| crystal | symmetry | case | functional | remark | result | lab value |
|---|---|---|---|---|---|---|
| lautite (CuAsS) | - | zinc-on-copper substitution, 25% Zn doping | r2SCAN meta-GGA | - | lattice parameter along the a axis 11.36 Å; cell parameter along the b axis 4.012 Å; c 5.198 Å; average distance from the dopant site to its 4 nearest neighbors 2.396 Å; per-atom volume change ΔV/V$_0$ 2.442 % | - |
| Ge$_2$N$_2$O | #36 | (010) slab, 5.8-Å-thick slab | WC | - | E$_{vac}$ − E$_{VBM}$ 6.4 eV | - |
| M'-YTaO4 | P2/c | neutral Y-on-Ta antisite, 24-atom cell | DFT (PBEsol) | - | calculated largest energy gap near the Fermi level 3.672 eV; calculated energy separation between the highest filled and lowest empty states 0.137 eV | YTaO4 (P2/c): optical gap 5.1 eV (at an unstated temperature, from absorption and luminescence, on a powder) |
| Co2GeSi | P21 | (001) surface, 4.6 Å film | DFT (PBEsol) | doubtful: it includes the strain energy of another functional's geometry | surface energy σ 2.2 J/m^2 | - |